Computed values

When YPO₄ (P6₂22) is calculated with HSE06, the calculated Eg is 6.30 eV. As measured, YPO4 (I41/amd) has an optical gap of 8.55 eV (powder, 7 K, exciton peak in VUV luminescence excitation spectrum).
When NaAlAsH (P63mc) is calculated with EV93, the harmonic mean of the directional hole effective masses is 0.364 m_0.
We ran MS-PBEl on LaCoSi₂ (Cmcm) (remark: doubtful: it includes the strain energy of another functional's geometry) and found that its formation energy is -0.66 eV per atom.
We ran r2SCAN on Ba₂GaNbO₆ (P4/mmm) (ε_[100] = -1.6%, uniaxial) and found that its strain energy Es is 2.805 meV per atom and its uniaxial normal stress (compression negative) is -4.299 GPa.
We ran rSCAN on B2 CaO (P = 2 GPa) and found that its me* is 0.61 m_0. Measurements on CaO (phase not stated) at ambient pressure find an electron mass of 0.5 m_e (700 K, Hall mobility).
When TiSn2S3Se3 (R3) is calculated with rev-vdW-DF2, the formation energy is -0.65 eV per atom.
When SnSi6C3Ge4 (Cm) (+1.5% uniaxial strain along [100], other dimensions held) is calculated with PBEsol, the power reflection coefficient at 589 nm is 54.25 %, the n at 589 nm is 4.428, the Im(ñ) at 589 nm is 3.042, the n at 193 nm is 1.365 and the Im(ñ) at 193 nm is 2.401.
When TiVCrN₃ (P3m1) is calculated with LDA, the formation energy is -1.43 eV per atom.